First-principles data

HSE predicts that Mg3 S2 Te3 Zn2 in Imm2, no. 44 has a calculated VBM–CBM gap of 2.39 eV.

GGA-PBEsol gives Ba2 O9 Sr1 Ti3 in Amm2, no. 38 (-4.5% biaxial strain in the (010) plane) a unit cell dimension a of 3.758 angstrom, a b-axis length of 17.29 angstrom, a lattice constant c of 5.384 angstrom, a density of 6.170 g/cm³, a mean nearest-neighbour (NN) spacing of 2.035 angstrom and a shortest Ba nearest-neighbour distance of 2.631 angstrom.

GAM gives pyrochlore-type indium disilicate (-1% biaxial strain in the (001) plane) an effective mass of electrons of 0.28 mₑ.

HSE gives La1 Zn5 in F-43m, no. 216 a cell volume per atom of 19.3 Å^3/atom. Experiment gives La1 Zn5 (P6/mmm) a volume of 18.36 Å³/atom (296 K, diffraction).

HSE predicts that Ag1 Cu1 Ga2 V4 in Pm, no. 6 has a formation energy from the elements of -0.09 eV per atom.

GGA-PBEsol predicts that CaSr4O5 in C2/m has a calculated E_g^dir of 3.315 eV.

PET-OMat-S (machine-learned potential) gives GaAl2B2As5 in R3m a Voigt–Reuss–Hill shear modulus of 49.12 GPa, an E_Hill of 122.1 GPa, a c11 of 139.9 GPa, a c12 of 41.54 GPa, a c13 of 41.73 GPa and a c33 of 187.0 GPa.

TASK gives Hf4MgC2As in P-6m2 (-0.8% uniaxial strain along [0001]) a density of states N(E) averaged over approximately E_F ± 0.2 eV of 0.451 states/eV per atom.

GGA-PBEsol gives Bi2 Ge1 Te4 in I-4m2, no. 119 (remark: without LO-TO splitting) a highest phonon wavenumber at q = 0 (without LO–TO splitting) of 110 cm⁻¹. When Bi2 Ge1 Te4 (R-3m) is measured, the highest zone-centre phonon is 159.8 cm⁻¹ (single crystal, 4 K, Raman scattering).

Tersoff (force field) predicts that SiGe in P-6m2 (+1.5% biaxial strain in the (10-10) plane, other dimensions held) has a lowest zone-centre optic mode frequency (negative when imaginary) of 84.67 cm⁻¹.

OFR2 predicts that Hg1 Pb1 Te2 in C2/m, no. 12 (-2.4% biaxial strain in the (010) plane) has a density of states N(E) averaged over approximately E_F ± 0.4 eV of 0.335 states/eV per atom.

GGA-PBEsol predicts that Si2 Sn1 in P6/mmm, no. 191 has a formation energy from the elements of 0.35 eV per atom.

GGA-PBEsol predicts that S1 Se2 Te3 Zn6 in Pm, no. 6 (-3% biaxial strain in the (001) plane) has an effective mass of electrons of 0.11 mₑ.

r²SCAN gives Hf2 N1 Zr1 in Cmmm, no. 65 a cell volume per atom of 17.7 Å^3/atom.

r2SCAN+D4 predicts that Mg4 Rb1 Sb3 in P4/mmm, no. 123 (-0.5% uniaxial strain along [001]) has an effective mass of electrons of 0.37 mₑ.

SOGGA11 predicts that Nb2 Pt1 S4 Se2 in C2/m, no. 12 (+2.4% biaxial strain in the (010) plane) has a density of states N(E) averaged over approximately E_F ± 0.2 eV of 0.184 states/eV per atom.

MACE-MPA-0 (machine-learned potential) predicts that Cu3 Ni4 W1 in I4/mmm, no. 139 has a bulk modulus B of 173 GPa.

WC gives Fe1 Mo1 V6 in P4/mmm, no. 123 a density of states N(E) averaged over approximately E_F ± 0.2 eV of 0.998 states/eV per atom.

r2SCAN+D3(BJ) predicts that Br2 Ga1 I1 in C2/m, no. 12 has a formation energy from the elements of -1.02 eV per atom.

HSE predicts that Mg1 Os2 Ta1 in P4/mmm, no. 123 has a density of states N(E) averaged over approximately E_F ± 0.2 eV of 0.511 states/eV per atom, a Fermi-surface average of v_F of 5.236 10⁵ m/s, a Voigt–Reuss–Hill shear modulus of 111.3 GPa, an E_Hill of 284.9 GPa, a c11 of 414.3 GPa and a c12 of 164.2 GPa.

GGA-PBEsol predicts that Ga1 Mn2 S8 V3 in R-3m, no. 166 (remark: not the ground state) has a density of 3.907 g/cm³, a mean nearest-neighbour (NN) spacing of 2.342 angstrom, a unit cell dimension a of 6.970 angstrom, a lattice constant c of 17.85 angstrom and a mean distance d_avg of the 6 nearest atoms from the V site of 2.411 angstrom.

rev-vdW-DF2 gives As2 Ba1 O4 in R-3m, no. 166 a formation energy from the elements of -1.65 eV per atom.

r2SCAN+SOC gives lanthanum zirconate in Fd-3m, no. 227 (+1.2% biaxial strain in the (111) plane) a calculated E_g^dir of 4.511 eV.

r²SCAN predicts that Nb2AgCo3 in R-3m has a density of 9.541 g/cm³, a mean nearest-neighbour (NN) spacing of 2.566 angstrom, a unit cell dimension a of 4.855 angstrom, a lattice constant c of 12.04 angstrom and a mean distance d_avg of the 6 nearest atoms from the Ag site of 2.447 angstrom.

GGA-PBEsol predicts that Co1 Ni2 in Cmcm, no. 63 has a unit cell dimension a of 3.491 angstrom, a b-axis length of 10.35 angstrom, a lattice constant c of 3.452 angstrom, a density of 9.387 g/cm³ and a mean nearest-neighbour (NN) spacing of 2.427 angstrom.

PET-MAD-S 1.6 (machine-learned potential) predicts that kotulskite (PdTe) in P63/mmc (+2.25% shear strain between [0001] and [1-100]) has an energy difference ΔE with respect to the unstrained lattice of 0.443 meV atom⁻¹ and a τ_shear of 0.255 GPa.

OFR2 gives rock-salt ScN in Fm-3m (+1.5% biaxial strain in the (110) plane, other dimensions held) an energy difference ΔE with respect to the unstrained lattice of 7.655 meV atom⁻¹ and a ⟨σ_∥⟩ (tension positive) of 7.596 GPa.

r²SCAN gives Fe2Ni3Ge in P-3m1 (at 3 GPa) a net spin moment of 1.11 μ_B/atom.

LDA+U predicts that Bi1 Cu1 O2 in P63/mmc, no. 194 has an effective mass of electrons of 0.41 mₑ.

PET-OMat-S (machine-learned potential) predicts that Cl1 N1 in Fm-3m, no. 225 (remark: doubtful: it includes the strain energy of another functional's geometry) has a ΔE (vs. P-1 phase) of 2427 meV atom⁻¹.

GGA-PBEsol gives Co2 Hf1 Si2 in I4/mmm, no. 139 (+2% uniaxial strain along [110]) a density of states N(E) averaged over approximately E_F ± 0.2 eV of 0.560 states/eV per atom, an energy difference ΔE with respect to the unstrained lattice of 4.872 meV atom⁻¹ and a tension-positive uniaxial stress of 5.559 GPa.

PBEsol+DMFT predicts that Mn2 Sc1 Zn4 in I4/mmm, no. 139 (remark: not the ground state) has a largest screened d-shell local moment in the paramagnetic phase of 3.069 Bohr magnetons and a maximum short-time (τ = 0) d-shell moment of 3.311 Bohr magnetons.